Calculated properties

When YNb4TcRu4 in P4/m is calculated with DFT-r2SCAN, the calculated band gap is 0.0 eV.
We ran DFT-r2SCAN on YHTe in P-6m2 (temperature: 300, carriers: holes, doping: 19) and found that its hole mobility μh at room temperature along the second-highest-mobility axis (AMSET) is 485 cm²/Vs, its Fröhlich scattering fraction for holes in the impurity-free crystal at room temperature is 99 %, its polar optical phonon scattering rate of holes in the pure crystal at room temperature is 20.8 per ps, its AMSET carrier mobility at a p-type doping level of 10¹⁹ cm⁻³ and T = 300 K is 253 cm²/Vs, its σ (p = 10¹⁹ cm⁻³, 300 K, AMSET) is 406 S/cm and its figure of merit zT at room temperature and optimal hole doping, using an assumed value of κl is 0.22.
We ran DFT-PBEsol on BaWN3 in P1 and found that its calculated band gap is 0.8 eV.
We ran DFT-r2SCAN on Y3Co6Sn5 in Immm and found that its mass density is 7.74 g/cm3, its decomposition energy (negative if stable) is 62 meV per atom, its cohesive energy per atom is 4.41 eV/atom and its N(EF) is 0.63 per eV per atom.
When ErScWO6 in P312 is calculated with DFT-r2SCAN, the mass density is 7.25 g/cm3 and the decomposition energy (negative if stable) is 41 meV per atom.
We ran r²SCAN+rVV10 on MgGa2Te4 in P-42m and found that its net spin moment is 0.0 μB per atom.
When NaLaTe2 in R-3m is calculated with DFT-HSE06, the formation enthalpy is -1.6 eV/atom.
Experimentally, HgI2 (Cmc21) has a band gap of 2.39 eV (β). When yellow mercury diiodide in Cmc21 is calculated with HSE06 with spin-orbit coupling, the HSE06 single-axis weight of the spin polarisation at the bottom of the conduction band is 77 %, the HSE06 spin-splitting energy ΔE at the CBM is 11 meV, the HSE06+SOC band gap is 2.38 eV, the valence-band-edge spin splitting calculated with HSE06 is 4 meV, the coefficient of the k-linear term in the conduction-band-edge spin splitting calculated with HSE06 is 0.21 eV Å and the overall proportion of CBM spin polarization along one axis from HSE06 is 77 %.
When γ-Sr2GeSe4 is calculated with at 0 K, r²SCAN+rVV10, the largest linear electro-optic coefficient at constant strain is 4.55 pm/V, the n³r^S in the optimum orientation is 58.9 pm/V and the maximum ratio of clamped n³r to the dielectric constant in the field direction is 5.36 pm/V.
We ran anisotropic Eliashberg theory in PBEsol on Lu3ScBi4 in Pm-3m and found that its superconducting critical temperature Tc (anisotropic Migdal–Eliashberg) is 0.0 K.
When Tl2AsF5 in Fmm2 is calculated with DD-RSH-CAM with spin-orbit coupling, the calculated excess of the smallest direct bandgap over the fundamental bandgap at the DD-RSH-CAM level is 0.40 eV.
When NaScTe2 in R-3m is calculated with DFT-HSE06, the calculated minimum vertical gap between the valence and conduction bands is 2.15 eV.
We ran DFT-r2SCAN on C14 Laves phase Mg2Cu3Si and found that its bandwidth of hyperbolic dispersion is 0.00 eV, its C* is 5, its L* is 83, its CIELAB red–green component is -4, its CIELAB yellow-blue coordinate b* is -2 and its minimum plasma frequency over polarization directions is 4.61 eV.
In the lab, LiAlO2 (P41212) shows a volume of 10.43 Å³/atom (345 K, diffraction). When LiAlO2 in I41/amd is calculated with DFT-r2SCAN, the average volume per atom is 8 Å³ per atom.
When Sr2(BO3)(IO3) in Pm is calculated with DFT-r2SCAN, the net spin moment is 0.0 μB per atom.
We ran r²SCAN+rVV10 on Na2PtBr6 (disodium hexabromoplatinate) in P21/c and found that its mass density is 5.00 g/cm3, its decomposition energy (negative if stable) is -34 meV per atom and its cohesive energy per atom is 2.93 eV/atom.
When ScNi2Ga in Fm-3m is calculated with DFT-PBEsol, the line resistivity at 8 nm linewidth and 300 K (square cross-section) is 24.9 μΩ cm.
When NaCaYF6 in P3 (temperature: 300) is calculated with DFT-r2SCAN, the maximum directional lattice thermal conductivity at room temperature from the Boltzmann transport equation with r2SCAN is 4.73 W m-1 K-1, the lowest directional κL at room temperature (r2SCAN) is 2.90 W m-1 K-1, the κph anisotropy (most conductive over least conductive direction) at room temperature in r2SCAN is 1.6, the average lattice thermal conductivity κL at room temperature without isotope scattering (Boltzmann transport equation, r2SCAN) is 3.51 W m-1 K-1, the mean relative phonon linewidth at room temperature (BTE, r2SCAN) is 2.9 % and the phonon MFP at 50% of cumulative κL at room temperature from the Boltzmann transport equation with r2SCAN is 8.7 nm.
We ran r²SCAN+rVV10 on PbGe2Se2S in Ama2 and found that its average volume per atom is 25 Å³ per atom.
When Mg7HgTa4O18 in P3 is calculated with r²SCAN+rVV10, the average volume per atom is 11 Å³ per atom.
When Mg5Ni2Ge in I4/mcm is calculated with PBEsol, Reuss's bound at 300 K, the Reuss lower bound on the bulk modulus at room temperature from GGA-PBEsol is 58.1 GPa.
When CoPtCu2Au7O2 in P3m1 is calculated with r²SCAN+rVV10 (remark: the magnetic order is undecided), the net spin moment is 0.0 μB per atom.
When Cs4K2(O2)3 in Immm is calculated with a fit to the RPA's screening (on r²SCAN's bands), the screening wave vector is 1.27 Å⁻¹.
When wurtzite-kesterite Ag2ZnSiS4 is calculated with r²SCAN+rVV10, the average volume per atom is 21 Å³ per atom.
We ran r²SCAN+rVV10 on CsI2F3 in Cmcm and found that its net spin moment is 0.0 μB per atom.
When Co3RhP8 in P1 is calculated with DFT-r2SCAN, the net spin moment is 0.0 μB per atom.
When Ba2La3P3H4 in I4/mmm is calculated with HSE06 with spin-orbit coupling, the calculated band gap is 0.3 eV.
When Bi2Al4O9 in Pbam is calculated with DFT-HSE06, the calculated minimum vertical gap between the valence and conduction bands is 4.09 eV and the calculated E_gap with SO coupling is 3.92 eV.
We ran DFT-r2SCAN on MoPN in Cmc21 and found that its mass density is 6.81 g/cm3, its decomposition energy (negative if stable) is 91 meV per atom and its N(EF) is 0.15 per eV per atom.
We ran Boltzmann equation in r²SCAN, with Be's mass set to 24.3 on BeRh2O4 in Fd-3m (temperature: 300, grain: 20, mass of: Be, mass: 24.3) and found that its average lattice thermal conductivity at room temperature (BTE, r2SCAN) with the atomic mass of one element changed is 33.96 W m-1 K-1, its lattice thermal conductivity along the most conductive direction at room temperature (BTE, r2SCAN, atomic mass of one element changed) is 33.96 W m-1 K-1, its κ_lat along the lowest-conductivity axis (T = 300 K, BTE, r²SCAN, mass of one atomic species changed) is 33.96 W m-1 K-1, its κ_lat anisotropy ratio (max/min) at room temperature from the r2SCAN phonon BTE with mass substitution on a single element is 1.00, its isotopically pure average lattice thermal conductivity at room temperature (r2SCAN, BTE, one element's mass changed) is 33.99 W m-1 K-1 and its mean relative phonon linewidth at room temperature (BTE, r2SCAN, one element's mass changed) is 1.0 %.
When GeO2 (germanium(IV) oxide) in I-42d is calculated with DFT-r2SCAN, the largest principal effective mass of holes is 5.872 mₑ and the splitting between the top two valence bands at the VBM is 0.18 eV.
When CaGaAl in Pnma is calculated with r²SCAN, from the optical spectrum, the Drude plasma frequency is 2.88 eV.